| Formula | Space group | System | Method | Remark | Result | experiment |
|---|---|---|---|---|---|---|
| rhombohedral NiTaSi4 | R-3m | - | PBEsol | - | lowest optical phonon at the zone centre (negative if imaginary) 114.9 cm⁻¹ | - |
| α-NO2 | - | - | rev-vdW-DF2 | - | computed smallest direct gap 2.687 eV | - |
| hexagonal NaBC | P-6m2 | - | PET-OMAD-S (machine-learned potential) | - | shear modulus (Hill average) 90.51 GPa; Young's modulus (Hill average) 234.9 GPa; elastic constant C11 497.5 GPa; elastic constant C12 182.4 GPa; elastic constant C13 51.35 GPa; elastic constant C33 286.1 GPa | - |
| ScRhPtZn | F-43m | - | r2SCAN | - | lattice constant a 6.239 Å; density 11.17 g/cm³; mean distance to the nearest neighbour 2.702 Å | - |
| monoclinic SnZnPbMgTe4 | P2/m | - | PBEsol | - | shear modulus (Hill average) 22.34 GPa; Young's modulus (Hill average) 58.33 GPa; Poisson's ratio (Hill average) 0.306; longitudinal speed of sound in a polycrystal 3.418 km/s; transverse speed of sound in a polycrystal 1.808 km/s; elastic Debye temperature 197.8 K | - |
| orthorhombic Ti3VSi2Ge2 | Pmmm | - | LDA | - | density of states within about 0.2 eV of the Fermi level 0.680 states/eV per atom | - |
| orthorhombic Pt2Ir2Pb4C3N | Fmmm | - | optB86b-vdW | - | density of states within about 0.4 eV of the Fermi level 0.391 states/eV per atom | - |
| orthorhombic Ir6RuFe | Cmmm | - | mBEEF | not the ground state; doubtful | energy of mixing from RuIr3 and FeIr3 in the I4/mmm structure 6.653 meV/atom | - |
| Cu2InAlSe4 | I-4 | -0.75% biaxial strain in the (001) plane | SevenNet-l3i5+D3(BJ) (machine-learned potential) | - | volume 22.7 Å³/atom | - |
| NiSe2 | P-3m1 | +2.4% biaxial strain in the (0001) plane | r²SCAN+D3(BJ) | - | strain normal to the (0001) plane -2.916 % | - |
| cubic Cu2Sb | Fm-3m | - | HSE06 | - | energy of formation 0.06 eV/atom | Cu2Sb (P4/nmm): formation enthalpy -12 kJ/mol, or -0.04 eV/atom (thermochemical compilation) |
| orthorhombic HgCs2Br | Cmcm | - | LDA | without LO-TO splitting | top optical phonon 94 cm-1 | - |
| orthorhombic GaS | Pnnm | - | PBEsol | - | elastic Debye temperature 291.7 K | GaS (hexagonal, P63/mmc): Debye temperature 215 K |
| trigonal ZnCaO2 | P3121 | - | PBEsol | - | elastic constant C33 146.2 GPa; elastic constant C44 27.44 GPa; Poisson's ratio (Hill average) 0.426; longitudinal speed of sound in a polycrystal 5.640 km/s; transverse speed of sound in a polycrystal 2.020 km/s; elastic Debye temperature 286.2 K | - |
| ZnPbSn2P3Sb | P1 | +1% biaxial strain in the (100) plane | SOGGA11-X | - | computed smallest direct gap 2.556 eV | - |
| monoclinic AlBiCaO4 | C2/m | - | r2SCAN | - | highest zone-centre vibration of the computed cell 777.7 cm⁻¹ | - |